Compound & Symmetry & System & Functional & Remark & Result & lab value \\
\hline
ZrTaSe₄ & - & 2D sheet & DFT (PBE) & doubtful & DOS near E_F (about ±0.4 eV) 0.415 states/eV per atom & - \\
HfZrS4 & C2/m & sheet, 1 layer & PBE0@PBE & - & EA 4.55 eV & - \\
2H-CdI₂ & - & 2D sheet, 2 layers & DFT (PBE) & - & theoretical band-gap energy 2.35 eV & CdI2 (P-3m1): band gap 3.48 eV (an indirect gap, at 77 K, by optical absorption, on a single crystal) \\
Ga2TeSe & P3m1 & - & PBE+D3(BJ) & - & electron band mass 0.09 m₀ & - \\
2H-BaCoO₃ & No. 194 & - & DFT (PBEsol) & - & lattice constant a 5.611 Å; cell parameter along the c axis 4.707 Å; mass per unit volume 6.321 g cm⁻³; average nearest-neighbor distance ⟨d_NN⟩ 2.054 Å; average bond length from Co to its 6 closest atoms 1.865 Å & a = 5.652, c = 4.763 Å (2H-BaNiO3 type), density 6.1 g/cm³ (BaNiO3 type) \\
Cd2ZnS2Se & Imm2 & (010) surface, 12.2 Å film & HSE06@PBE & - & IP 6.38 eV & - \\
Sn4SSe2Te & Pmmm & - & LAK & - & average volume per atom 29.9 Å^3/atom & - \\
HfTi3O8 & Cm & Nb substituting for Ti (site 1 of 3), 1 in 9 & SevenNet-l3i5+D3(BJ) (machine-learned potential) & - & substitutional energy 1.55 eV & - \\
rhombohedral In₂ScAlO₆ & No. 146 & - & DFT (PBEsol) & - & electron band mass 0.30 m₀ & - \\
Ti & Fm-3m & (001) surface, 8.2 Å film & DFT (PBE) & - & surface energy σ 1.60 J/m² & Ti (phase not stated): mean surface energy 1.69 J/m² (at the melting point) \\
rhombohedral PtTe & No. 166 & phosphorus substitutional on tellurium, under +1% of biaxial strain in the (0001) plane, 1 in 14 & DFT (PBEsol) & doubtful & substitutional energy 0.39 eV & - \\
rock-salt NaCl & Fm-3m & neutral Li interstitial, 32-atom cell, Na-rich & DFT (PBEsol) & - & formation energy 1.82 eV & - \\
gamma-CuBr & F-43m & (110) surface, 6.1 Å film & DFT (r2SCAN) & - & IP 5.39 eV & - \\
orthorhombic WMoC & No. 33 & (010) slab, 12.2 Å film & DFT (PBE) & - & surface energy σ 3.07 J/m² & - \\
tetragonal Rb₃PtO₂ & No. 136 & (100) slab, 6.5 Å film & DFT (PBE) & - & surface energy σ 0.35 J/m² & - \\
tetragonal FePt₂Hg & No. 123 & (110) slab, 8.1 Å film & DFT-LDA & doubtful & spin polarisation near the Fermi level -60.57 % & - \\
K2TaNbO6 & P4/mmm & neutral O interstitial, 30-atom cell & DFT-LDA & - & total magnetic moment per cell 2 Bohr magnetons; largest atomic spin magnetic moment 1.226 Bohr magnetons & - \\
Sc2AlN3 & I4/mmm & - & revTPSS & doubtful: the gap is so narrow that the bands may be inverted & electron band mass 0.20 m₀ & - \\
HfTaC2 & R-3m & (10-10) surface, 3.7 Å film & DFT (PBEsol) & - & surface energy σ 3.28 J/m² & - \\
orthorhombic Ag2SO4 & Fddd & (010) surface, 5.7 Å film & DFT (PBEsol) & - & surface energy σ 0.23 J/m² & - \\
fluorite-type PtGa₂ & No. 225 & lead substitutional on platinum, 1 in 8 & DFT (PBEsol) & - & DOS near E_F (about ±0.4 eV) 0.371 states/eV per atom & - \\
rhombohedral ordered NaTa₀.₅Nb₀.₅O₃ & No. 146 & - & MACE-MPA-0+D3(BJ) (machine-learned potential) & - & bulk elastic modulus 82 GPa & - \\
tetragonal TiZrCN & No. 123 & (110) slab, 6.7 Å film & r²SCAN+rVV10 & doubtful: it includes the strain energy of another functional's geometry & surface energy σ 1.61 J/m² & - \\
gamma-Ge₃N₄ & - & - & DFT (PBE) & - & average volume per atom 10.3 Å^3/atom & - \\